Simulation summary

Formula & Symmetry & System & measured & Theory & Remark & Result \\
\hline
ordered BaHf0.5Zr0.5O3 & P4/mmm, No. 123 & Na_Ba defect, 1/6 substitution & - & PW91 & doubtful: it includes the strain energy of another functional's geometry & ΔE_sub 4.8 eV \\
(110) rock-salt CaTe surface & - & film 6.7 angstroms in thickness & - & DFT-LDA & - & γ_surf 0.8 J m⁻² \\
Hf3ZrS8 & P2/m & sheet, 1 layer & - & PET-MAD-S 1.6+D3(BJ) (machine-learned potential) & - & energy of cleavage 0.3 J m⁻² \\
(010) ordered Ge0.5Si0.5O2 surface & Cmmm, No. 65 & film 12.3 angstroms in thickness & - & MACE-MPA-0+D3(BJ) (machine-learned potential) & - & γ_surf 1.4 J m⁻² \\
(001) AuIn2Sn2 surface & C2/m, No. 12 & film 6.4 angstroms in thickness & - & GGA-PBE & - & γ_surf 0.3 J m⁻² \\
Zr2SnPtS8 & C2/m, No. 12 & two-dimensional crystal, 1L & - & optB88-vdW & - & E_vac − E_VBM 6.6 eV \\
ScAlO3 & R-3 & - & - & r2SCAN meta-GGA & doubtful: it includes the strain energy of another functional's geometry & formation energy per atom -3.6 eV atom⁻¹ \\
CoNiSi2 & - & (010) thin film, ≈12-Å-thick layer with the outermost Co substituted by Ir, indices in the ordered crystal's lattice basis & - & GGA-PBEsol & - & average nearest-neighbor distance ⟨dNN⟩ 2.268 Å; separation of the outermost nuclei along the surface normal 10.82 Å; distance from a substituted site to the nearest host atom in the film 2.268 Å \\
SrCd & - & (110) thin film, roughly 11 angstroms thick & - & r2SCAN+rVV10 & - & density of states within about 0.2 eV of the Fermi energy 0.893 states/eV per atom \\
ordered InP0.5As0.5 & P-4m2, No. 115 & v_As (q = 0) defect, 32-atom supercell, referenced to the pure elements & - & SevenNet-0 (machine-learned potential) & - & defect formation energy 1.6 eV \\
(100) Sc3CoC4 surface & Immm, No. 71 & film 8.5 angstroms in thickness & - & r2SCAN meta-GGA & - & density of states within about 0.2 eV of the Fermi energy 0.532 states/eV per atom \\
GaAl2PAs2 & Pm, No. 6 & P_i (q = 0) defect, 24-atom supercell, referenced to the pure elements & - & PET-OMat-S+D3(BJ) (machine-learned potential) & - & defect formation energy 2.9 eV \\
CuCrS2 & R3m, No. 160 & S_Cu (q = 0) defect, biaxially strained by +3% in the (0001) plane, cell of 28 atoms & CuCrS2 (R3m): band gap 0.83 eV (nanostructure, UV-vis-NIR absorption) & B3LYP & - & calculated maximum bandgap in the neighbourhood of the Fermi energy 1.285 eV; calculated energy gap between occupied and unoccupied states 1.285 eV; total spin magnetic moment of the cell 20 μB; largest atomic spin magnetic moment 3.048 μB \\
Al3InO6 & R3 & - & - & RPBE & doubtful & reciprocal of the direction-averaged inverse hole effective mass 2.486 m0 \\
ordered LiInSe0.5S1.5 & C2, No. 5 & Se_S (q = 0) defect (site 2 of 2), 48-atom supercell & - & r2SCAN+D3(BJ) & - & calculated maximum bandgap in the neighbourhood of the Fermi energy 2.535 eV; calculated energy gap between occupied and unoccupied states 2.535 eV \\
ordered Sn0.5Si0.5C & P6_3mc, No. 186 & v_Si (q = 0) defect, 32-atom supercell & - & GGA-PBE & doubtful: the cell, or its vacuum, may be too small for this result & calculated maximum bandgap in the neighbourhood of the Fermi energy 0.619 eV; calculated energy gap between occupied and unoccupied states 0.619 eV \\
ordered HfTe1.5S1.5 & - & Te_S (q = 0) defect (site 1 of 3) in a sheet, supercell of 32 atoms at an in-plane biaxial strain of +1% & - & GGA-PBEsol & - & separation of the outermost nuclei along the surface normal 6.644 Å; maximum change in position of a host atom 0.251 Å \\
(001) MoSi2-type Au2Al surface & I4/mmm, No. 139 & film 4.4 angstroms in thickness & - & GGA-PBEsol & doubtful & density of states within about 0.2 eV of the Fermi energy 0.369 states/eV per atom \\
TaSiC2 & P3m1, No. 156 & Ga_Si defect, 1/9 substitution & - & DFT-LDA & doubtful: it includes the strain energy of another functional's geometry & ΔE_sub 0.9 eV \\
Cs3NbO8 & I-42m, No. 121 & - & - & HSE06 hybrid DFT & - & calculated maximum bandgap in the neighbourhood of the Fermi energy 4.672 eV; calculated energy gap between occupied and unoccupied states 4.672 eV \\
Ti2NbVGe8 & C222, No. 21 & - & - & r2SCAN meta-GGA & - & formation energy per atom -0.3 eV atom⁻¹ \\
GaAl5Sb6 & P3m1, No. 156 & Al_i (q = 0) defect, 48-atom supercell & - & DFT-LDA & - & maximum change in position of a host atom 2.504 Å \\
(010) AlGa5P6 surface & Cm, No. 8 & film 11.7 angstroms in thickness & - & HSE06@PBE & - & EA 4.0 eV \\
WO3 & P4/nmm, No. 129 & (001) biaxial strain, ε∥ = -1% & unstrained WO3 (phase not stated): band gap 2.7 eV (indirect, approximate) & GGA-PBEsol & - & calculated maximum bandgap in the neighbourhood of the Fermi energy 0.584 eV; calculated energy gap between occupied and unoccupied states 0.584 eV \\